* MnFeB (space group P4/nbm), periodic 2/2 multilayer: GGA-PBEsol net magnetization 0.5 μ_B/atom
* Co4CuAg (space group P4/mmm), periodic 1/1 multilayer: WC net magnetization 1.0 μ_B/atom
* TiFe2Ga (space group P4/mmm): r²SCAN (remark: doubtful: it relaxed to a cell whose proportions differ from the given one's by over 8%) net magnetization 0.7 μ_B/atom
* Mn2SSe2, sheet, two layers, parallel, Se over Se: r2SCAN+rVV10+SOC net magnetization 1.6 μ_B/atom
* Au2Ti (space group Cmcm): r²SCAN net magnetization 0.3 μ_B/atom
* ordered Zr0.5Ti0.5MnCo (space group Imm2), periodic 1/1 multilayer: WC net magnetization 0.3 μ_B/atom
* NaCuMnTeSe (space group P3m1), periodic 1/1 multilayer: PBEsol0 net magnetization 1.0 μ_B/atom
* MnFeCoGa (space group Pmm2), periodic 2/2 multilayer: GGA-PBEsol (remark: doubtful) net magnetization 0.8 μ_B/atom [experiment: MnFeCoGa (F-43m): saturation moment per atom 0.8025 μB (5 K, SQUID magnetometry)]
* Hf2Zr2MnFe3 (space group P4/mmm), 4 + 4 superlattice: HISS (remark: doubtful: the cell isn't fully relaxed) net magnetization 1.1 μ_B/atom
* Hf4MnFe3 (space group P4/mmm): r²SCAN net magnetization 0.6 μ_B/atom
* Li2MnBr2Cl2 (space group Cmmm), periodic 1/1 multilayer: HISS net magnetization 0.7 μ_B/atom
* GdTaO4 (space group P2/c): HSE net magnetization 1.2 μ_B/atom [experiment: GdTaO4 (C2/c): saturation moment per atom 1.147 μB (powder, saturating magnetisation at 2 K and 9 T)]
* ZrNbFe (space group P4/mmm), 1 + 1 superlattice: GGA-PBEsol net magnetization 0.1 μ_B/atom
* Co2AgSn (space group P4/mmm): DFT-LDA net magnetization 0.3 μ_B/atom
* Fe2CoGe (space group F-43m): OFR2 net magnetization 1.3 μ_B/atom [experiment: saturation moment per atom 1.25 μB (polycrystal, 5 K, SQUID magnetometry at 5 T)]
* Cr6CoRh (space group Pm-3), periodic 1/1 multilayer: MS0 net magnetization 0.7 μ_B/atom
* GdCu2 (space group Imma): GGA-PBEsol net magnetization 2.4 μ_B/atom
* Fe6ScAlN (space group P4mm), periodic 1/1 multilayer: GGA-PBEsol net magnetization 1.0 μ_B/atom
* MnRuAs4 (space group P2/m): r²SCAN net magnetization 0.4 μ_B/atom
* Na2ZnFeF6 (space group Amm2), periodic 2/2 multilayer: WC net magnetization 0.4 μ_B/atom
* TaMnNi2 (space group I4/mmm): r2SCAN-L net magnetization 0.6 μ_B/atom
* CaCoAuGe2 (space group I-4m2): HSE net magnetization 0.4 μ_B/atom
* Fe3Ir4Cu (space group P4/mmm): MS-B86bl (remark: not the ground state) net magnetization 0.8 μ_B/atom
* Fe2CoNi4W (space group P4/mmm), periodic 2/2 multilayer: DFT-LDA net magnetization 0.7 μ_B/atom